Simulation summary

Within PET-MAD-S 1.6 (machine-learned potential), tetragonal Cu1 O1 (P42/mmc, No. 131) (under biaxial strain of +3% in the (100) plane) (remark: without LO-TO splitting) is found to have a top optical phonon of 493 cm⁻¹. In the lab, unstrained Cu1 O1 (monoclinic (tenorite), C2/c) shows a highest zone-centre phonon of 625 cm⁻¹ (powder, 300 K, Raman spectroscopy).

monoclinic ordered Mg0.25Zn0.75S (Pm, No. 6) was studied in r²SCAN (remark: without LO-TO splitting), where its top optical phonon equals 370 cm⁻¹.

cubic Hf3 Mg1 O4 (Pm-3m, No. 221) (fixed MgHf3N4 cell) was studied in MACE-MPA-0 (machine-learned potential) (remark: without LO-TO splitting), where its top optical phonon equals 410 cm⁻¹.

V2Sn (I4/mmm) (-1% biaxial strain in the (100) plane) was studied in r²SCAN (remark: without LO-TO splitting), where its top optical phonon equals 268 cm⁻¹.

Within r²SCAN, NaI2 (C2/m) (remark: without LO-TO splitting) is found to have a top optical phonon of 176 cm⁻¹.

tetragonal Nb4 Si4 Ta1 Ti1 (P4/m, No. 83) was studied in GGA-PBEsol (remark: without LO-TO splitting), where its top optical phonon equals 482 cm⁻¹.

Within r²SCAN, tetragonal Cu1 Hf2 Sb3 (P-4m2, No. 115) (remark: without LO-TO splitting) is found to have a top optical phonon of 173 cm⁻¹.

Within PET-OMat-S (machine-learned potential), rhombohedral Cd4 S1 Se2 Te1 (R3m, No. 160) (remark: without LO-TO splitting) is found to have a top optical phonon of 258 cm⁻¹.

orthorhombic Ga2 In1 Pd3 Rh3 Zn3 (Cmm2, No. 35) was studied in HSE (remark: without LO-TO splitting), where its top optical phonon equals 232 cm⁻¹.

Within EAM (force field), tetragonal Mo4 W5 (I4/mmm, No. 139) (pressure: 10 GPa) (remark: without LO-TO splitting) is found to have a top optical phonon of 266 cm⁻¹.

Within rVV10, trigonal Al1 Si1 Te3 (P-31m, No. 162) (remark: without LO-TO splitting) is found to have a top optical phonon of 476 cm⁻¹.

rhombohedral As6 Ga1 In6 P1 (R3m, No. 160) was studied in PET-OMAD-S (machine-learned potential) (remark: without LO-TO splitting), where its top optical phonon equals 311 cm⁻¹.

monoclinic Al1 Ga1 Li2 S2 Se2 (C2, No. 5) was studied in GGA-PBEsol (remark: without LO-TO splitting), where its top optical phonon equals 438 cm⁻¹.

orthorhombic Mg5 Y1 (Cmmm, No. 65) was studied in GGA-PBEsol (remark: without LO-TO splitting), where its top optical phonon equals 234 cm⁻¹.

211 MAX phase Ta2AlC was studied in HSE (remark: without LO-TO splitting), where its top optical phonon equals 695 cm⁻¹.

Within r²SCAN, orthorhombic Ga1 La2 Te1 (Cmcm, No. 63) (remark: without LO-TO splitting) is found to have a top optical phonon of 151 cm⁻¹.